With GFN1-xTB (tight binding), we obtain for SiGe [Cm, No. 8] (+2% biaxial strain in the (001) plane) (remark: doubtful: the gap is so narrow that the bands may be inverted) a harmonic mean of the directional hole effective masses of 0.186 m₀.
Calculations on ZrSiO₄ (zirconium orthosilicate) [F4̄3m, No. 216] with rSCAN yield a calculated energy band gap of 5.41 eV. Experiment gives ZrSiO4 (I41/amd) a band gap of 7.1 eV (estimate from synchrotron-excited luminescence spectra).
With PBE+D3(BJ), we obtain for NbW₃S₇Se [Pm, No. 6] (-1.5% uniaxial strain along [010]) a unit-cell parameter a of 5.576 angstrom, a unit-cell edge length b of 3.158 angstrom, a unit cell dimension c of 12.08 angstrom, a volumetric mass density of 7.398 g cm⁻³, an average distance from each atom to its closest neighbor of 2.419 angstrom and a minimum distance from S to its nearest neighbors of 2.401 angstrom.
Calculations on fluorite-type lead(II) fluoride (+3% shear strain between [110] and [001]) with DFT (PBE) yield an average distance from each atom to its closest neighbor of 2.576 angstrom, a minimum distance from F to its nearest neighbors of 2.576 angstrom and a first-shell F bond distance (max.) of 2.623 angstrom.
Calculations on InCl3 [R-3c] with DFT (r2SCAN) yield a calculated energy band gap of 2.64 eV.
Calculations on zinc-blende indium(III) nitride with DFT (PBE) yield a bulk modulus B_0 of 121 GPa. As measured, InN (wurtzite, P63mc) has a bulk modulus of 125.5 GPa (fitted with unusually high pressure derivative 12.7, angle-dispersive X-ray diffraction).
With GFN1-xTB (tight binding), we obtain for NbSi3CGe3 [R3m] a V/N of 18.8 Å3/atom.
Calculations on LaAgO₂ [R3̄m, No. 166] with PET-OMAD-S (machine-learned potential) yield a V/N of 18.9 Å3/atom.
Calculations on a 2D form of Ga₃As₂N with DFT (r2SCAN) yield an electron affinity χ of 4.27 eV.
Calculations on Si₇C [C2/m, No. 12] (+1.5% biaxial strain in the (001) plane) with DFT (r2SCAN) yield a first-shell C bond distance (max.) of 2.144 angstrom and an out-of-plane strain normal to (001) of -0.672 %.
With RPBE, we obtain for hexagonal titanium diboride (-3% biaxial strain in the (11-20) plane) a V/N of 8.3 Å3/atom. Measurements on unstrained TiB2 (P6/mmm) find a volume of 8.55 Å³/atom (diffraction).
With DFT (r2SCAN), we obtain for a 2D form of SnPtS₃Se (remark: doubtful) a VBM depth below vacuum of 6.52 eV.